DFT results

- Ga2AlSe3 [P-31m]: r²SCAN+rVV10 ρ_calc 4.50 g cm⁻³, E_hull (compound itself excluded from the hull) 38 meV atom⁻¹, cohesive energy per atom 3.70 eV per atom
- cubic Cs2NaGdH6 [Fm-3m, #225]: r²SCAN (remark: the magnetic order is undecided) maximum on-site magnetic moment 6.84 μ_B, μ_0M_s 0.00 T, energy advantage of parallel spin alignment over the best alternative arrangement -0.3 meV per magnetic atom
- tetragonal Al3SbP2 [P-42_1m, #113]: r²SCAN+rVV10 atomic volume 23.0 Å³ per atom
- MgIn2SiN4 [Pmn21]: HSE E_form -0.56 eV per atom
- monoclinic CaBiMgTaO6 [P2_1, #4]: r²SCAN atomic volume 12.2 Å³ per atom
- tetragonal Sr15PtTi16O48 [I4mm, #107]: r²SCAN E_form -3.36 eV per atom
- tetragonal MgAl2GeN4 [I-42m, #121]: r²SCAN compression modulus 189 GPa
- orthorhombic Tb3Cu3AlSi2(201) [Cmc2_1, #36]: r²SCAN surface energy γ 1.43 J/m²
- orthorhombic Cs2AgCl3 [Pnma, #62]: HSE calculated minimum direct band gap 4.57 eV
- tetragonal GaTaO4 [I4_1md, #109]: an optimally tuned hybrid with spin-orbit coupling calculated energy band gap 4.59 eV; vs experiment: GaTaO4 (P2/c): band gap 4.61 eV (powder, diffuse reflectance)
- orthorhombic Fe8AuB8(001) [Pmmn, #59]: RPBE (remark: on (001), next to Au) dissociative adsorption barrier of gas-phase H2 (RPBE) 0.73 eV, RPBE transition-state energy for H2 dissociation 0.73 eV, RPBE dissociative adsorption energy of H2 (adjacent fragments) 0.22 eV
- BaHf2N3 [P-3m1], (01-13) surface: GGA-PBEsol E_vac − EF 2.13 eV
- Ta2WSeS5 [Cm]: r²SCAN+D4 G 33 GPa, tensile modulus 82 GPa
- Sr2CaAlO4F [P4/mbm]: PBEsol, at the ground state's structure estimated energy separation from the Ce³⁺ 5d state to the conduction band minimum 1.18 eV
- tetragonal Ti4Au4N3(001) [P4/mmm, #123]: r²SCAN surface energy γ 0.53 J/m²
- triclinic K2S3O10 [P-1, #2]: HSE calculated energy band gap 7.33 eV
- zircon-type TiSiO4: r²SCAN+U ρ_calc 3.99 g cm⁻³, E_hull (compound itself excluded from the hull) 118 meV atom⁻¹
- tetragonal ScCuAl2 [P4/mmm, #123]: r²SCAN E_form -0.36 eV per atom
- TiVGe [I4/mmm]: r²SCAN mean E_vac for a set of vacancies 2.65 eV
- trigonal La4IrCu2Si3HI [P3m1, #156]: r²SCAN ρ_calc 6.75 g cm⁻³, E_hull (compound itself excluded from the hull) 41 meV atom⁻¹, cohesive energy per atom 4.90 eV per atom, total density of states (TDOS) at EF 0.47 per eV per atom
- cubic ordered Zr0.25Ti0.75N [Pm-3m, #221]: r²SCAN G 184 GPa, tensile modulus 453 GPa
- rhombohedral NaSc3Ga4Zr2N10 [R3m, #160]: r²SCAN atomic volume 11.9 Å³ per atom
- perovskite-type CeRh3B: r²SCAN atomic volume 14.9 Å³ per atom; vs experiment: volume 14.56 Å³/atom (diffraction)
- rhombohedral YSI [R3m, #160]: HSE06+D3 atomic volume 30.6 Å³ per atom
- tetragonal ThC2 [I4/mmm, #139], non-spin-polarized: r²SCAN E_form -0.36 eV per atom; vs experiment: ThC2 (monoclinic, C2/c): formation enthalpy -122.2 kJ/mol (298 K)
- monoclinic Li3Cd2SbO6 [C2/m, #12]: r²SCAN ρ_calc 5.73 g cm⁻³, E_hull (compound itself excluded from the hull) 26 meV atom⁻¹, cohesive energy per atom 3.95 eV per atom
- orthorhombic Zr6CuAu2(113) [Fmmm, #69]: GGA-PBEsol surface energy γ 1.86 J/m²
- tetragonal LiY2Sc3Si2Te [I4/mmm, #139]: r²SCAN atomic volume 23.1 Å³ per atom
- HfTa2O7 [C2/c]: HSE calculated minimum direct band gap 5.02 eV
- trigonal InClF2(10-10) [P3_221, #154]: band alignment in G0W0 (on r²SCAN's bands) (remark: from the mean of two faces 0.4 eV apart) ionization energy (G0W0) 11.18 eV, G0W0 electron affinity of the most stable surface 5.57 eV
- triclinic InV3O8 [P1, #1]: r²SCAN+U maximum on-site magnetic moment 0.83 μ_B, μ_0M_s 0.16 T
- tetragonal Mn5NiPd20I2 [P4mm, #99]: r²SCAN E_form -0.27 eV per atom